Computed values

With HSE06, we obtain for ZnScGaO₄ [Imma, orthorhombic] a calculated Eg of 4.48 eV.
Calculations on Cu₁₆Mg₈Ge₇IrTe₃₂ [C2, monoclinic] with r²SCAN+rVV10 yield a calculated Eg of 0.14 eV.
Calculations on Ag₈Cd₄FeSn₃Se₁₂S₄ [Cm, monoclinic] with HSE06 yield a calculated Eg of 0.00 eV.
Calculations on Mg₂AlCr₃S₈ [R3̄m, rhombohedral] with r²SCAN yield a calculated Eg of 2.16 eV.
Calculations on TeSe₂ [C2, monoclinic] with G0W0 with spin-orbit coupling yield a calculated Eg of 1.09 eV.
When Ba2YTaO6 (Fm-3m) is measured, the band gap is 4.6 eV (powder, diffuse reflectance). Calculations on tetragonal Ba₂YTaO₆ with HSE06 yield a calculated Eg of 5.08 eV.
With HSE06, we obtain for CaAg₂Cd₉ [I4₁/amd, tetragonal] a calculated Eg of 0.00 eV.
With r²SCAN, we obtain for AlB2-type BaGa2 [P6/mmm] a calculated Eg of 0.00 eV.
With HSE06, we obtain for SbAsTeSe₂ [R3m, rhombohedral] a calculated Eg of 0.48 eV.
With r²SCANh, we obtain for Ba₇MgSn₁₂O₃₂ [Cm, monoclinic] (no spin) a calculated Eg of 3.54 eV.
With r²SCAN, we obtain for SrCaNi₂Zn₂ [Pmc2₁, orthorhombic] a calculated Eg of 0.00 eV.
Calculations on Ba₃Sb₂O₈ [R3̄m, rhombohedral] with HSE06 yield a calculated Eg of 4.64 eV.
Calculations on CdGa₂Cl₈ [Pc, monoclinic] with HSE06 yield a calculated Eg of 5.16 eV.
With DD-RSH-CAM with spin-orbit coupling, we obtain for BeCdSi2P4 [I-4] a calculated Eg of 2.06 eV.
With HSE06, we obtain for Na₄ZrSe₄ [P4₂/nmc, tetragonal] a calculated Eg of 3.17 eV.
Calculations on Ba₃Si₂B₆O₁₆ [P1̄, triclinic] with HSE06 yield a calculated Eg of 7.45 eV.